First-principles data

RhTa (space group Pmma, orthorhombic) / PBEsol+SOC / density of states within about 0.2 eV of the Fermi level 0.925 states/eV per atom
CaCo₂Sn₇ (space group I4/mmm, tetragonal) / r²SCAN / density of states within about 0.2 eV of the Fermi level 0.389 states/eV per atom
Au₃Pt₂ (space group I4/mmm, tetragonal) / GGA-PBEsol / density of states within about 0.2 eV of the Fermi level 0.565 states/eV per atom / shear modulus (Hill average) 40.56 GPa / Young's modulus (Hill average) 114.5 GPa / elastic constant C11 286.2 GPa / elastic constant C12 167.7 GPa / elastic constant C13 196.3 GPa
BaPd2Cd (space group Pmmn), on the lattice of BaPd2Ga / r2SCAN+SOC / density of states within about 0.2 eV of the Fermi level 0.371 states/eV per atom
Pt7Sn (space group Fm-3m) / GGA-PBEsol / density of states within about 0.2 eV of the Fermi level 1.104 states/eV per atom / shear modulus (Hill average) 60.20 GPa / Young's modulus (Hill average) 167.6 GPa / elastic constant C11 322.6 GPa / elastic constant C12 225.2 GPa / elastic constant C44 69.37 GPa
NbSe₃Te₃Ti₂ (space group P3m1, trigonal), cell parameters taken from Hf₂NbSe₃Te₃ / rev-vdW-DF2 / density of states within about 0.2 eV of the Fermi level 0.636 states/eV per atom
Cu₃V (space group Fm-3m, cubic) / GGA-PBEsol / density of states within about 0.2 eV of the Fermi level 0.547 states/eV per atom / mean Fermi velocity 2.805 10⁵ m/s
TaWCo3 (space group Cc) / GAM / density of states within about 0.2 eV of the Fermi level 0.875 states/eV per atom
MoNbW₅ (space group Fmm2, orthorhombic), under biaxial strain of +2.25% in the (001) plane / optB88-vdW / density of states within about 0.2 eV of the Fermi level 0.464 states/eV per atom
TiNi4Al5 (space group P4/mmm), -2% biaxial strain in the (001) plane / optB88-vdW / density of states within about 0.2 eV of the Fermi level 0.496 states/eV per atom
Nb4Ru2Mo3 (space group P-3m1) / LDA / density of states within about 0.2 eV of the Fermi level 0.674 states/eV per atom
NbPtTaTe₆ (space group Cm, monoclinic) / rVV10 / density of states within about 0.2 eV of the Fermi level 0.268 states/eV per atom
Pt₃V (space group Pmmn, orthorhombic) / LDA / density of states within about 0.2 eV of the Fermi level 0.900 states/eV per atom
Ga₂LaSb (space group P4/mmm, tetragonal) / r2SCAN+SOC / density of states within about 0.2 eV of the Fermi level 0.371 states/eV per atom
In2AlNAs2 (space group P-3m1) / HSE06 / density of states within about 0.2 eV of the Fermi level 0.257 states/eV per atom
W2V2CN3 (space group Cmmm) / MVS / density of states within about 0.2 eV of the Fermi level 0.693 states/eV per atom
Ca₂S₂Se₂Ti (space group I4/mmm, tetragonal) / r²SCAN / density of states within about 0.2 eV of the Fermi level 0.158 states/eV per atom
CoZr₄ (space group Ibam, orthorhombic) / r²SCAN / density of states within about 0.2 eV of the Fermi level 1.171 states/eV per atom
Co5Al (space group P-62m), +2% biaxial strain in the (0001) plane / LDA / density of states within about 0.2 eV of the Fermi level 1.259 states/eV per atom / spin polarisation near the Fermi level -58.50 % / largest spin moment on one atom 1.357 μB / energy relative to the unstrained cell 11.23 meV/atom / mean in-plane stress, positive in tension 8.757 GPa
KBaTa2O6 (space group Fm-3m) / vdW-DF3-opt1 / density of states within about 0.2 eV of the Fermi level 0.165 states/eV per atom
Mn2Pt5Co (space group P3m1) / GGA-PBEsol / density of states within about 0.2 eV of the Fermi level 1.239 states/eV per atom / spin polarisation near the Fermi level 21.28 % / largest spin moment on one atom 3.529 μB
CoSbTi₂ (space group P2₁/m, monoclinic), cell parameters taken from Zr₂CoSb / PBEsol+SOC / density of states within about 0.2 eV of the Fermi level 0.930 states/eV per atom
Pt₃VZn₂ (space group P4/mmm, tetragonal) / r2SCAN-L / density of states within about 0.2 eV of the Fermi level 0.546 states/eV per atom
Cu₃Ni₅ (space group Cmmm, orthorhombic) / r²SCAN / density of states within about 0.2 eV of the Fermi level 0.869 states/eV per atom / spin polarisation near the Fermi level -64.06 % / shear modulus (Hill average) 78.06 GPa / Young's modulus (Hill average) 206.8 GPa / largest spin moment on one atom 0.701 μB / Poisson's ratio (Hill average) 0.325
ScNi2Ga (space group Cmcm) / HSE06 / density of states within about 0.2 eV of the Fermi level 0.460 states/eV per atom
CGeSi (space group I4₁md, tetragonal) / r²SCAN / density of states within about 0.2 eV of the Fermi level 0.094 states/eV per atom
Ba₂NbO₆Ti (space group P4/mmm, tetragonal), [100]–[001] shear strain: +1.12% / GGA-PBEsol / density of states within about 0.2 eV of the Fermi level 0.205 states/eV per atom / energy relative to the unstrained cell 0.522 meV/atom / shear stress 1.142 GPa
AlCu₂Ta (space group P6₃/mmc, hexagonal) / GGA-PBEsol / density of states within about 0.2 eV of the Fermi level 0.271 states/eV per atom
MnPdPtTe₆ (space group P312, trigonal) / BLYP / density of states within about 0.2 eV of the Fermi level 0.507 states/eV per atom / spin polarisation near the Fermi level -17.41 % / largest spin moment on one atom 2.752 μB
Ni3Co (space group P63/mmc), +1.2% biaxial strain in the (0001) plane / HISS (remark: doubtful: the run may have ended in a false, metastable or unconverged electronic or spin state) / density of states within about 0.2 eV of the Fermi level 0.282 states/eV per atom / spin polarisation near the Fermi level -11.90 % / largest spin moment on one atom 2.098 μB [lab value: unstrained Ni3Co (alloy, Fm-3m): ordered moment 1.9 μB (for Co, neutron diffuse scattering)]
AgCoTi₄ (space group P4/mmm, tetragonal) / mBEEF / density of states within about 0.2 eV of the Fermi level 0.587 states/eV per atom / spin polarisation near the Fermi level 5.65 % / largest spin moment on one atom 1.191 μB
epsilon-iron / optB88-vdW / density of states within about 0.2 eV of the Fermi level 1.276 states/eV per atom / mean Fermi velocity 3.512 10⁵ m/s